face-centered cubic Re / PBEsol / volume per atom 14.6 Å3/atom; vs experimental value: Re (P63/mmc): volume = 14.71 Å³/atom (diffraction)
rocksalt MgSe in Fm-3m / LDA / εs 16.9
wurtzite AlN, -1.2% strain applied along the [1-100] axis / r²SCAN / volume per atom 10.3 Å3/atom; vs experimental value: unstrained AlN (P63mc): volume = 10.43 Å³/atom (diffraction)
TaIrCo2 in P4/mmm / PBE / volume per atom 13.1 Å3/atom
hexagonal close-packed Y, at p = 1 GPa / PBEsol / N(E) within ~0.2 eV of EF 1.925 states/eV per atom / average Fermi velocity 2.598 10⁵ m/s / polycrystalline shear modulus in the Voigt-Reuss-Hill approximation 26.80 GPa / Hill-averaged Young's modulus 67.04 GPa / C11 78.61 GPa / C12 25.16 GPa; vs experimental value: Y (P63/mmc) at ambient pressure: C11 = 77.9 GPa (295 K, measured values compiled by Hearmon); Y (hcp, P63/mmc) at ambient pressure: C12 = 28.5 GPa (single crystal, 350 K); Y (α, P63/mmc) at ambient pressure: shear modulus = 25.5 GPa, Young's modulus = 66.3 GPa
alpha-Sn, biaxially strained by +1% in the (001) plane / PBEsol / calculated density 5.609 g/cm³ / mean distance to the closest neighbouring atom 2.837 Å / minimum first-shell coordination distance d_min of Sn 2.837 Å / largest Sn–ligand distance in the first coordination shell 2.837 Å; vs experimental value: unstrained Sn (gray tin, Fd-3m): density = 5.75 g/cm³
hexagonal Ga2Y in P6/mmm / r²SCAN / formation energy -0.79 eV atom⁻¹; vs experimental value: formation enthalpy = -204 kJ/mol (give or take 0.024, by direct synthesis calorimetry)
HfZrN2 in P4/mmm / PBEsol / C13 113.6 GPa / C33 613.2 GPa / C44 121.7 GPa / polarization-averaged intraband plasma energy 9.088 eV / bare in-plane plasma frequency ωp,ab 9.075 eV / intraband plasma frequency ωp (E ∥ c) 9.113 eV
rock-salt TaC in Fm-3m, +1.6% biaxial strain in the (001) plane / PBEsol (remark: without LO-TO splitting) / highest Γ-point phonon frequency 583 1/cm
AuCu3-type In3Sc / r²SCAN / electron-phonon resistivity at 300 K 15.3 μΩ cm
SrSi2 in P-3m1 / PET-OMat-S (machine-learned potential) / compression modulus 54 GPa; vs experimental value: SrSi2 (SrSi2 type, P4332): bulk modulus = 50.3 GPa
hexagonal CuPt3 in P-6m2 / PBEsol / formation energy -0.04 eV atom⁻¹
zinc-blende AlP in F-43m, +2% uniaxial strain along [111] / B3LYP / computed VBM–CBM gap 2.91 eV; vs experimental value: unstrained AlP (sphalerite, F-43m): band gap = 2.5 eV (298 K)
trigonal AlBPSb in P3m1, +2.4% [0001] uniaxial strain, lateral dimensions fixed / PBE0 / computed VBM–CBM gap 1.87 eV
hexagonal Nb2TiN3 in P-6m2 / r²SCAN / ρλ figure of merit for basal-plane transport 14.96 10⁻¹⁶ Ω m² / ρλ along the c-axis 113.1 10⁻¹⁶ Ω m² / ν_VRH 0.237 / vL (polycrystal) 8.865 km/s / speed of sound (shear waves, polycrystal) 5.205 km/s / θD from the mean sound velocity 785.0 K
tetragonal TiZrC2 in P4/mmm, 1/1 superlattice / PBEsol / ρλ along the c-axis 24.62 10⁻¹⁶ Ω m²
delta-TiH2 in Fm-3m, biaxially strained by -3% in the (001) plane / r²SCAN / N(E) within ~0.2 eV of EF 0.314 states/eV per atom / average Fermi velocity 2.843 10⁵ m/s / polarization-averaged intraband plasma energy 3.141 eV / bare in-plane plasma frequency ωp,ab 3.246 eV / intraband plasma frequency ωp (E ∥ c) 2.920 eV / (ρλ)_avg over directions 17.11 10⁻¹⁶ Ω m²
trigonal TiWHfC3 in P3m1, in the HfWVC3 lattice / PBEsol / ρλ along the c-axis 14.94 10⁻¹⁶ Ω m²
orthorhombic BAs in Fmm2 / LDA / computed VBM–CBM gap 0.00 eV; vs experimental value: BAs (F-43m): band gap = 1.8 eV (approximate value)
hexagonal Cu2La in P6/mmm, at p = 10 GPa / r²SCAN / N(E) within ~0.2 eV of EF 0.564 states/eV per atom / average Fermi velocity 5.673 10⁵ m/s / polarization-averaged intraband plasma energy 5.559 eV / bare in-plane plasma frequency ωp,ab 5.897 eV / intraband plasma frequency ωp (E ∥ c) 4.812 eV / (ρλ)_avg over directions 10.52 10⁻¹⁶ Ω m²
rocksalt SnSb / PW91 / N(E) within ~0.2 eV of EF 0.471 states/eV per atom / average Fermi velocity 13.11 10⁵ m/s / polycrystalline shear modulus in the Voigt-Reuss-Hill approximation 27.02 GPa / Hill-averaged Young's modulus 69.30 GPa / C11 124.3 GPa / C12 17.46 GPa
HgTe in F-43m / LDA / volume per atom 33.2 Å3/atom; vs experimental value: volume = 33.70 Å³/atom (diffraction)
cubic Cs4I3Cl in Im-3m / PBE / compression modulus 15 GPa
hexagonal Be in P63/mmc / PBE / N(E) within ~0.2 eV of EF 0.074 states/eV per atom